{"compound": "Ta₃Ti₂C₅", "space_group": "R3̄m, rhombohedral", "system": "Ti-site Nb, with 16.7% niobium", "method": "DFT (PBEsol)", "near-Fermi-level density of states (DOS, window half-width ≈ 0.4 eV) [states/eV per atom]": 0.295}
{"compound": "MoP", "space_group": "I4₁md, tetragonal", "system": "(110) surface, 6.8 Å thick film", "method": "BEEF-vdW", "near-Fermi-level density of states (DOS, window half-width ≈ 0.2 eV) [states/eV per atom]": 0.857}
{"compound": "Ta₂AuAl", "system": "(110) slab, ca. 8 Å thick", "method": "HSE06 hybrid DFT", "calculated energy gap [eV]": 0.0}
{"compound": "InGaSe3", "space_group": "C2/m", "system": "Al substituting for Ga, 1 in 6", "method": "rVV10", "calculated largest Eg near the Fermi energy [eV]": 0.204, "calculated HOMO-LUMO energy gap ΔEHL [eV]": 0.204}
{"compound": "t-ZrO₂", "system": "Zr-site Ni, 1 of 8 replaced", "method": "TASK", "total magnetic moment per cell [Bohr magnetons]": 4, "maximum local spin moment [Bohr magnetons]": 2.159}
{"compound": "RhPt₃", "space_group": "I4/mmm, tetragonal", "system": "(100) surface, 7.8 Å thick film", "method": "r2SCAN meta-GGA", "γ_surf [J/m^2]": 2.2}
{"compound": "η-Ti₃Cu₃O", "system": "Ti-site Bi, 1 of 12 replaced", "method": "r2SCAN meta-GGA", "near-Fermi-level density of states (DOS, window half-width ≈ 0.4 eV) [states/eV per atom]": 0.776}
{"compound": "Y3InO", "space_group": "P63/mmc", "method": "HSEsol", "C33 [GPa]": 158.7, "C44 [GPa]": 48.00, "Voigt-Reuss-Hill Poisson ratio ν_VRH": 0.227}
{"compound": "3R-GaSe", "system": "Ga-site Hf (site 2 of 2), 1 of 14 replaced", "experiment": "undoped GaSe (R3m): band gap 2.0 eV", "method": "HSE06+D3(BJ)", "calculated largest Eg near the Fermi energy [eV]": 0.992, "calculated HOMO-LUMO energy gap ΔEHL [eV]": 0.442, "total magnetic moment per cell [Bohr magnetons]": 1, "maximum local spin moment [Bohr magnetons]": 0.492}
{"compound": "MgScPdNi", "space_group": "F4̄3m, cubic", "system": "neutral Mg monovacancy, 32-atom supercell", "method": "r²SCAN+rVV10", "near-Fermi-level density of states (DOS, window half-width ≈ 0.4 eV) [states/eV per atom]": 0.588}
{"compound": "Sr₂Ni₆Sn", "space_group": "C2/m, monoclinic", "method": "HSE06 hybrid DFT", "near-Fermi-level density of states (DOS, window half-width ≈ 0.4 eV) [states/eV per atom]": 0.409}
{"compound": "NiZrGeAs", "space_group": "P4/nmm", "system": "Pt substituting for Ni, 1 in 8", "method": "r2SCAN meta-GGA", "remark": "doubtful: two programs disagree under PBEsol", "total magnetic moment per cell [Bohr magnetons]": 3.185}
{"compound": "Cu2Sb2Se5", "space_group": "C2/m", "system": "sheet, 1 layer", "method": "rVV10", "WF [eV]": 5.5}
{"compound": "γ-InSe", "space_group": "R3m", "system": "Au substituting for In (site 2 of 2), 1 in 14", "method": "rVV10", "substitution energy E_sub [eV]": 1.7}
{"compound": "Zr3Co4Ge2Si2", "space_group": "Immm", "method": "HSE06 hybrid DFT", "near-Fermi-level density of states (DOS, window half-width ≈ 0.4 eV) [states/eV per atom]": 0.392}
{"compound": "MnPdTe₄", "space_group": "C2/m, monoclinic", "system": "(010) surface, 8.0 Å thick film", "method": "DFT (PBEsol)", "near-Fermi-level density of states (DOS, window half-width ≈ 0.2 eV) [states/eV per atom]": 0.592, "near-EF spin polarization [%]": 8.86, "maximum local spin moment [Bohr magnetons]": 3.455}
{"compound": "ordered Zr₀.₅Ti₁.₅VC₃", "space_group": "C2/m, monoclinic", "system": "vanadium-site Fe, 1 of 6 replaced", "method": "HSE06 hybrid DFT", "remark": "doubtful", "total magnetic moment per cell [Bohr magnetons]": 4.108}
{"compound": "LaRuZn", "space_group": "P6̄2m, hexagonal", "system": "(101̄0) surface, 18.0 Å thick film", "method": "MS-B86bl", "calculated energy gap [eV]": 0.0}
{"compound": "Pu₃Ga", "space_group": "Pm3̄m, cubic", "system": "(311) surface, 8.0 Å thick film", "method": "r2SCAN meta-GGA", "remark": "not the ground state", "γ_surf [J/m^2]": 1.3}
{"compound": "Mg₂SiO₄", "space_group": "P3̄m1, trigonal", "experiment": "Mg2SiO4 (forsterite, Pnma): band gap 8.7 eV (300 K, normal-incidence specular reflectance)", "method": "HSE12", "calculated largest Eg near the Fermi energy [eV]": 7.228, "calculated HOMO-LUMO energy gap ΔEHL [eV]": 7.228}
{"compound": "Co2PtNi3", "space_group": "Amm2", "system": "(010) surface, 3.9 Å film", "method": "HSEsol", "calculated energy gap [eV]": 0.0}
{"compound": "Sc₃O", "space_group": "P6₃22, hexagonal", "method": "DFT (PBEsol)", "average volume per atom [Å^3/atom]": 17}
{"compound": "r-BN", "space_group": "R3m, rhombohedral", "system": "neutral B self-interstitial, 64-atom supercell, B-rich conditions", "method": "rVV10", "energy of formation [eV]": 5.9}
{"compound": "KNa2Sb", "space_group": "Fm-3m", "system": "(110) surface, 8.2 Å film", "method": "MACE-MPA-0 (machine-learned potential)", "γ_surf [J/m^2]": 0.3}